First-principles data

Ba2Ir2RhAuB4 in C222 / rev-vdW-DF2 / formation energy: -0.30 eV per atom
La₂Co₂O₃S₂ in I4/mmm / GGA-PBEsol (remark: not the ground state) / C13: 49.59 GPa / C33: 96.56 GPa / C44: 26.69 GPa / maximum site-projected spin moment: 2.086 μB / VRH Poisson's ratio: 0.296 / longitudinal sound speed in the polycrystalline material: 4.724 km s⁻¹
LiLuS₂ in I4₁/amd / GGA-PBEsol / C13: 25.10 GPa / C33: 85.42 GPa / C44: 36.31 GPa / VRH Poisson's ratio: 0.217 / longitudinal sound speed in the polycrystalline material: 4.734 km s⁻¹ / speed of sound (shear waves, polycrystal): 2.845 km s⁻¹
ordered CuIn₀.₅Al₀.₅Se₁.₅S₀.₅ in P1 / PET-MAD-S 1.6 (machine-learned potential) / K0: 64 GPa
strontium hafnate in Imma / HSE / computed Eg (direct): 5.725 eV [expt.: SrHfO3 (Pnma): band gap = 6.1 eV (film, spectroscopic ellipsometry)]
PdAuSn in I4mm, using the AgAuSn cell parameters / HISS (remark: doubtful) / mean magnitude of the group velocity on the Fermi surface: 10.31 10⁵ m/s
NbCr₂C₂ in R3̄m / HISS (remark: doubtful: the cell isn't fully relaxed) / atomic volume: 10.1 Å³/atom
BeCdGe₂As₄ in I4̄, using the BeCdSi₂As₄ cell parameters / r²SCAN / mean NN distance: 2.333 Å / average nearest-neighbor distance at the 4-coordinate Ge site: 2.415 Å
ordered YOI₀.₇₅Br₀.₂₅ in Cm / HSE06+D3(BJ) / atomic volume: 21.9 Å³/atom
Ta2ZnAl in Amm2 / HSE / lowest Γ-point phonon frequency excluding acoustic modes (imaginary reported as negative): 77.32 cm^-1
CdNi2AuN in P4/mmm / AM05 / formation energy: 0.13 eV per atom
CuAgGe2N2O2 in Pm / r²SCAN (remark: without LO-TO splitting) / highest Γ-point phonon frequency: 901 cm^-1
LaY3Te4F4 in P2/m / HSE / computed electronic band gap: 1.03 eV
In₃Al₂N₃P₂ in R3m, using the Ga₃Al₂N₃P₂ cell parameters / HISS / D(E) averaged from about 0.2 eV below to about 0.2 eV above EF: 0.050 states/eV per atom
KTlH₂Cl₄ in I422 / r²SCAN / lowest Γ-point phonon frequency excluding acoustic modes (imaginary reported as negative): 38.91 cm^-1 / orientationally averaged electronic relative permittivity εr,∞: 2.998 / mean long-wavelength refractive index: 1.731 / signed birefringence (nε − nω): -0.104
Na₄SiCN₄ in C2/m / r²SCAN / εs: 8.1